DFT results

Li2PdH4 (I4/mmm, No. 139) by DFT (LDA) -> volume 9 Å³ per atom
Al5PAs3Sb (P1, No. 1) by DFT (r2SCAN) -> lattice constant a 4.053 Å, lattice constant b 5.730 Å, lattice constant c 10.73 Å
BaThTe4(110) surface (C2/m, No. 12), 17.1 Å thick film by DFT (PBEsol) -> work function 4.5 eV
MgAl4(001) surface (C2/m, No. 12), 18.7 Å thick film by AM05 -> density of states within about 0.2 eV of the Fermi level 0.429 states/eV per atom
Fe2AsCl (P4mm), sheet, 4 layers by rev-vdW-DF2 (remark: doubtful) -> work function 4.9 eV
Mo4AlS8 (I-4m2, No. 119), bromine-on-sulfur substitution (3-fold site), sublattice concentration 1/16 by DFT (r2SCAN) -> density of states within about 0.4 eV of the Fermi level 0.278 states/eV per atom, spin polarisation near the Fermi level -15.10 %, net spin moment of the cell 0.997 μB, largest spin moment on one atom 0.236 μB
beta-CsCl by r2SCAN+D3(BJ) -> volume 42 Å³ per atom; vs experiment: volume = 43.24 Å³/atom (diffraction)
In2SeS (P63mc), sheet, 2 layers by HSE06@PBE (remark: doubtful) -> electron affinity 4.6 eV
ZrSeS2, hafnium-on-zirconium substitution (next to 4 S and 4 Se) in a sheet, sublattice concentration 1/8 by DFT (r2SCAN) (remark: doubtful) -> ionization energy 6.0 eV
MoP (P3m1, No. 156), bismuth-on-phosphorus substitution, sublattice concentration 1/18 by DFT (LDA) -> density of states within about 0.4 eV of the Fermi level 0.421 states/eV per atom
NbMo2SnS8 (P-6m2, No. 187), neutral molybdenum vacancy defect, 36-atom supercell by PBE+D3(BJ) -> density of states within about 0.4 eV of the Fermi level 0.385 states/eV per atom
SiO2(010) surface (Cc, No. 9), 8.8 Å thick film by DFT (PBE) -> computed smallest direct gap 1.641 eV; vs experiment: bulk SiO2 (P42/mnm): optical gap = 8.75 eV (single crystal, 290 K, optical absorption threshold)